[r2SCAN+rVV10] Nb2Cr2CN2 (Imm2) (remark: doubtful: it includes the strain energy of another functional's geometry): energy of formation = -0.65 eV per atom
[DFT (PBEsol)] La4Al3InO12 (P-1): energy of formation = -3.20 eV per atom
[PET-OMat-S (machine-learned potential)] intermetallic PdAg2Zn2 (R-3m): lowest optical phonon at the zone centre (negative if imaginary) = 97.22 cm⁻¹
[r2SCAN meta-GGA] intermetallic Nb4Co3Ni3Ga2 (Pm): volume = 13.1 Å³ per atom
[DFT (PBEsol)] Ba2IrCuO6 (barium iridium copper oxide) (I4/m), +1% biaxial strain in the (100) plane (remark: doubtful): density of states within about 0.2 eV of the Fermi level = 0.628 states/eV per atom, largest spin moment on one atom = 1.201 μB, energy relative to the unstrained cell = -5.267 meV/atom
[rev-vdW-DF2] Sn2PtTe6 (tin platinum telluride) (P-3m1): volume = 29.0 Å³ per atom
[r2SCAN meta-GGA] Hf3Zr3PtSb2 (hafnium zirconium platinum antimonide) (P-62m): density = 10.69 g/cm³, mean distance to the nearest neighbour = 2.851 Å, lattice constant a = 7.786 Å, lattice constant c = 3.693 Å, mean distance from the Pt site to its 6 nearest neighbours = 2.674 Å
[MACE-MPA-0 (machine-learned potential)] ZnGa2GeO6 (P4/mmm): volume = 11.1 Å³ per atom
[r2SCAN meta-GGA] Al3SiCP2N (Pm): hole mass (harmonic mean over directions) = 0.415 m_e
[DFT (PBEsol)] B2 AgLa: bulk modulus = 57 GPa [lab value: bulk modulus 48.9 GPa (270 K, from measured elastic constants)]
[SevenNet-l3i5 (machine-learned potential)] intermetallic Mn2Pt5Co (P3m1): energy of formation = -0.02 eV per atom
[HSE06+BSE] Ba2La2O5 (barium lanthanum oxide) (P4/mmm), on the lattice of Ba2Y2O5: refractive index at 589 nm with excitons = 2.136